Calculated properties

AuMnSn [F-43m]; PBE; unit cell dimension a: 6.372 Å [experimental value: a = 6.333 Å (powder X-ray diffraction)]
In2Ga2SSe3 [Cm, #8], ultrathin sheet, 2 ML; r2SCAN+D3(BJ) (remark: doubtful); E_vac − E_CBM: 4.6 eV